DFT results

L12 La3In (Pm-3m, No. 221), +2% biaxial strain in (110), no Poisson relaxation | DFT (PBE) | calculated Eg: 0.00 eV; vs experimental value: unstrained La3In (Pm-3m): band gap 0 eV (a metal, no gap)